First-principles data

## IrTe2 (iridium ditelluride) (No. 164)
r2SCAN+rVV10 results
volume: 24.4 Å³/atom
measured: IrTe2 (C2): volume = 23.77 Å³/atom (100 K, diffraction)

## CePd5Al2 (No. 139)
r2SCAN results
volume: 16.2 Å³/atom

## chromatite (calcium chromate)
r2SCAN+rVV10 results
volume: 13.4 Å³/atom
measured: volume = 13.89 Å³/atom (diffraction)

## double perovskite Ca2FeMoO6
r2SCAN results
volume: 11.4 Å³/atom
measured: volume = 11.52 Å³/atom (diffraction)